Computed values

Cu$_{2}$GaAlTe$_{2}$S$_{2}$ (C2)
functional: DFT-HSE06
calculated band gap: 1.63 eV

chalcopyrite CuGaS$_{2}$
functional: DD-r2SCANH with spin-orbit coupling
calculated band gap: 2.29 eV
experiment: band gap = 2.5 eV (chalcopyrite, 298 K, direct)

PrRh₂P (Cmcm)
functional: DFT-r2SCAN
remark: 4f levels left out
calculated band gap: 0.00 eV

Sr2FeAlO6 (P4/mmm)
functional: DFT-HSE06
calculated band gap: 0.00 eV

Lu2SiO5 (P21/c)
functional: DFT-HSE06
calculated band gap: 6.35 eV
experiment: Lu2SiO5 (C2/c): optical gap = 6.6 eV (8 K)

Mn$_{8}$H$_{5}$ (P$\bar{4}$m2)
functional: DFT-r2SCAN
calculated band gap: 0.00 eV

Ruddlesden-Popper Sr$_{3}$Cr$_{2}$O$_{7}$
functional: r2SCAN+U
calculated band gap: 0.51 eV

Zn$_{3}$In$_{2}$Te$_{6}$ (C2)
functional: DD-RSH-CAM with spin-orbit coupling
calculated band gap: 1.56 eV

Na$_{2}$GeO$_{3}$ (P2$_{1}$2$_{1}$2$_{1}$)
functional: G0W0 with spin-orbit coupling
calculated band gap: 6.05 eV

scheelite SrWO4 (I41/a)
functional: DFT-HSE06
calculated band gap: 6.07 eV

KCuZrS$_{3}$ (Cmcm)
functional: DD-RSH-CAM with spin-orbit coupling
calculated band gap: 1.90 eV
experiment: optical gap = 1.4 eV (at an unstated temperature, by diffuse reflectance, on a powder)

zinc-blende CdS (F-43m)
functional: DFT-HSE06
calculated band gap: 2.14 eV
experiment: band gap = 2.4 eV (sphalerite)

wulfenite (PbMoO$_{4}$) (I4$_{1}$/a), start: r²SCAN
functional: GW (G0W0 from r2SCAN)
calculated band gap: 4.40 eV

Ga$_{2}$VO$_{4}$ (Imma)
functional: DFT-HSE06
calculated band gap: 0.47 eV

MoOF$_{3}$ (P2$_{1}$/c)
functional: HSEsol
calculated band gap: 3.10 eV

Pt4SeS3 (I-42m)
functional: DFT-HSE06
calculated band gap: 1.60 eV